First-principles data

calcium magnesium orthosilicate olivine was studied in hybrid DFT (HSE06), where its atomic volume equals 12.2 Å³/atom. As measured, CaMgSiO4 (Pnma) has a volume of 12.24 Å³/atom (diffraction).

Within B3LYP, rocksalt europium(II) sulfide is found to have a net magnetic moment μ of 3.50 μB/atom. When EuS (Fm-3m) is measured, the saturation moment per atom is 3.44 μB (NaCl type, 0 K).